When tetragonal InRuZrSc (#99) is calculated with r2SCAN meta-GGA, the lattice parameter a is 3.246 Å, the unit cell dimension c is 7.399 Å, the crystal density is 7.499 g/cm³, the average nearest-neighbor distance ⟨d$_{NN}$⟩ is 2.862 Å and the minimum nearest-neighbour distance is 2.766 Å.
We ran GGA-PBEsol on monoclinic Bi$_2$MnSr (#5) and found that its lattice parameter a is 6.390 Å, its b lattice parameter is 6.390 Å and its unit cell dimension c is 11.57 Å.
When orthorhombic WTi (#59) is calculated with r2SCAN meta-GGA, the lattice parameter a is 4.502 Å, the b lattice parameter is 6.361 Å and the unit cell dimension c is 9.035 Å.
When P substituting for As (4-fold site) in KCd2Zn2As3 (R-3m) (1 in 12) is calculated with r2SCAN meta-GGA, the lattice parameter a is 4.219 Å, the unit cell dimension c is 37.75 Å, the average nearest-neighbor distance at the 4-coordinate dopant site is 2.444 Å and the relative change in volume per atom is -0.697 %.
When hexagonal Ni$_8$ZrLaB$_2$ (#191) is calculated with r2SCAN meta-GGA, the lattice parameter a is 4.923 Å and the unit cell dimension c is 6.961 Å.
When monoclinic Sr$_2$ZnAsBi (#11) is calculated with r2SCAN meta-GGA, the lattice parameter a is 7.735 Å, the b lattice parameter is 4.545 Å and the unit cell dimension c is 9.551 Å.
When orthorhombic Cd$_4$SSe$_2$Te (#38) is calculated with HSE06 hybrid DFT, the lattice parameter a is 4.372 Å, the b lattice parameter is 8.757 Å and the unit cell dimension c is 12.36 Å.
We ran r2SCAN meta-GGA on a tin dopant on an antimony site (next to 4 Ga and 2 Sb) in orthorhombic Ga$_3$In$_2$Sb$_5$ (#22) (1/15 substitution) and found that its lattice parameter a is 3.170 Å, its b lattice parameter is 7.938 Å, its unit cell dimension c is 39.89 Å, its average nearest-neighbor distance at the 6-coordinate dopant site is 2.944 Å and its relative change in volume per atom is -0.095 %.
Experimentally, MgBe2N2 (P-3m1) has a = 2.955, c = 5.088 Å (diffraction). When MgBe2N2 (P-3m1) is calculated with r2SCAN meta-GGA, the lattice parameter a is 2.939 Å and the unit cell dimension c is 5.060 Å.
When rhombohedral Ti$_5$ZrHf$_2$N$_8$ (#160) is calculated with GGA-PBEsol, the lattice parameter a is 3.066 Å and the unit cell dimension c is 59.86 Å.
When Ga substituting for In (site 2 of 3) in Cu4In3Sn (Pmm2) (1 in 12) is calculated with r2SCAN meta-GGA, the lattice parameter a is 3.441 Å, the b lattice parameter is 4.145 Å, the unit cell dimension c is 9.739 Å, the average nearest-neighbor distance at the 7-coordinate dopant site is 2.653 Å and the relative change in volume per atom is -1.397 %.
When a tellurium dopant on a vanadium site in α-copper(II) orthovanadate (#2) (1/4 substitution) is calculated with r2SCAN meta-GGA, the lattice parameter a is 5.186 Å, the b lattice parameter is 5.441 Å, the unit cell dimension c is 6.554 Å, the average nearest-neighbor distance at the 4-coordinate dopant site is 1.856 Å and the relative change in volume per atom is 3.137 %.
When a tellurium dopant on a selenium site (site 1 of 3) in trigonal PtSn$_2$S$_3$Se$_3$ (#156) (1/12 substitution) is calculated with r2SCAN+D3(BJ), the lattice parameter a is 3.716 Å, the unit cell dimension c is 17.54 Å, the average nearest-neighbor distance at the 3-coordinate dopant site is 2.847 Å and the relative change in volume per atom is 1.117 %.
When a lead dopant on an yttrium site in B1 yttrium mononitride (1/16 substitution) is calculated with r2SCAN meta-GGA, the lattice parameter a is 4.907 Å, the average nearest-neighbor distance at the 6-coordinate dopant site is 2.558 Å and the relative change in volume per atom is 0.663 %.
We ran GGA-PBEsol on a nickel dopant on a copper site (site 1 of 2) in orthorhombic tricopper silicide (#59) (1/24 substitution) and found that its lattice parameter a is 4.072 Å, its b lattice parameter is 5.089 Å, its unit cell dimension c is 4.431 Å, its average nearest-neighbor distance at the 12-coordinate dopant site is 2.525 Å and its relative change in volume per atom is -0.514 %.
When orthorhombic Hg$_2$Cd$_2$SeTe$_3$ (#38) is calculated with r2SCAN meta-GGA, the lattice parameter a is 4.578 Å, the b lattice parameter is 9.152 Å and the unit cell dimension c is 12.90 Å.
When a gallium dopant on a germanium site in rhombohedral BaB$_2$GeO$_6$ (#148) (1/7 substitution) is calculated with r2SCAN meta-GGA, the lattice parameter a is 4.880 Å, the unit cell dimension c is 17.13 Å, the average nearest-neighbor distance at the 6-coordinate dopant site is 1.961 Å and the relative change in volume per atom is 0.355 %.
We ran r2SCAN meta-GGA on tetragonal ZnIr$_4$Nb$_3$ (#123) and found that its lattice parameter a is 2.890 Å, its unit cell dimension c is 14.68 Å, its crystal density is 15.08 g/cm³, its average nearest-neighbor distance ⟨d$_{NN}$⟩ is 2.722 Å and its minimum nearest-neighbour distance is 2.641 Å.
We ran GGA-PBEsol on Zr substituting for Ti in Ti6Al2N (Fm-3m) (1 in 24) and found that its lattice parameter a is 8.133 Å, its d$_{avg}$ (doped site to nearest atom) is 2.229 Å and its relative change in volume per atom is 1.090 %.
We ran r2SCAN meta-GGA on tetragonal YCa$_8$ (#139) and found that its lattice parameter a is 11.67 Å and its unit cell dimension c is 5.530 Å.
When a lutetium dopant on a scandium site (site 2 of 3) in trigonal Al$_3$In$_2$Sc$_3$N$_8$ (#156) (Lu doping level: 16.7%) is calculated with HSE06 hybrid DFT, the lattice parameter a is 3.373 Å, the unit cell dimension c is 21.52 Å, the average nearest-neighbor distance at the 4-coordinate dopant site is 2.139 Å and the relative change in volume per atom is 1.165 %.
We ran GGA-PBEsol on an iodine dopant on a sulfur site (site 1 of 2) in rhombohedral Bi$_3$ScS$_6$ (#148) (I doping level: 8.33%) and found that its lattice parameter a is 11.24 Å, its unit cell dimension c is 14.50 Å, its average nearest-neighbor distance at the 4-coordinate dopant site is 3.217 Å and its relative change in volume per atom is 2.116 %.
We ran r2SCAN+D3(BJ) on trigonal PtHf$_3$Se$_8$ (#164) and found that its lattice parameter a is 3.737 Å and its unit cell dimension c is 24.11 Å.
We ran r2SCAN meta-GGA on Ni substituting for Rh in ScRh2CoB (P4/mmm) (1 in 12) and found that its lattice parameter a is 4.075 Å, its unit cell dimension c is 3.884 Å, its average nearest-neighbor distance at the 2-coordinate dopant site is 1.957 Å and its relative change in volume per atom is -0.909 %.